Within EAM (force field), Al$_{2}$Cu$_{2}$Pt (space group R3m, #160) (remark: doubtful: it relaxed to a cell whose proportions differ from the given one's by over 8%; without LO-TO splitting) is found to have a highest zone-center phonon of 283 cm-1. Experimentally, NiCl2 (R-3m) has a = 3.48 Å and a density of 3.544 g/cm³. Within rev-vdW-DF2, CdCl2-type NiCl$_{2}$ is found to have a lattice constant a of 3.449 Å, a lattice constant c of 16.96 Å, a density of 3.694 g/cm³, a mean distance to the nearest neighbour of 2.384 Å, a shortest distance from Ni to its first shell of neighbours of 2.384 Å and a longest distance from Ni to its first shell of neighbours of 2.384 Å. HfSiN$_{2}$ (space group P4/mmm, #123) was studied in r2SCAN+rVV10, where its computed band gap equals 0.00 eV. ordered Ga$_{0.5}$Al$_{0.5}$N (space group P3m1, #156) (P3m1 ordering, 50% unlike pairs) was studied in optB86b-vdW (remark: doubtful: it includes the strain energy of another functional's geometry), where its energy relative to the P3m1 order with 25% unlike pairs equals 1.080 meV/atom. Within GGA-PBE, VSi (space group Amm2, #38) (uniaxially strained by +1% along [001], zero transverse strain) is found to have a mean distance to the nearest neighbour of 2.536 Å, a shortest distance from Si to its first shell of neighbours of 2.536 Å and a longest distance from Si to its first shell of neighbours of 2.989 Å. As measured, Co (P63/mmc) has an ordered moment of 1.72 μB (for Co, 0 K, neutron diffraction). Co (space group I4/mmm, #139) was studied in GGA-PBE, where its density of states within about 0.2 eV of the Fermi level equals 1.316 states/eV per atom, its mean Fermi velocity equals 3.436 10⁵ m/s, its spin polarisation near the Fermi level equals -78.79 % and its largest spin moment on one atom equals 1.752 μB. As measured, Mn3O4 (I41/amd) has a saturation moment per atom of 0.267 μB (in a field of 10 kOe). hausmannite (Mn$_{3}$O$_{4}$) was studied in r²SCAN (remark: not the ground state), where its magnetic moment equals 1.86 μB/atom. Within rSCAN, Ga$_{7}$InSe$_{7}$S (space group P3m1, #156) is found to have a computed smallest direct gap of 1.323 eV.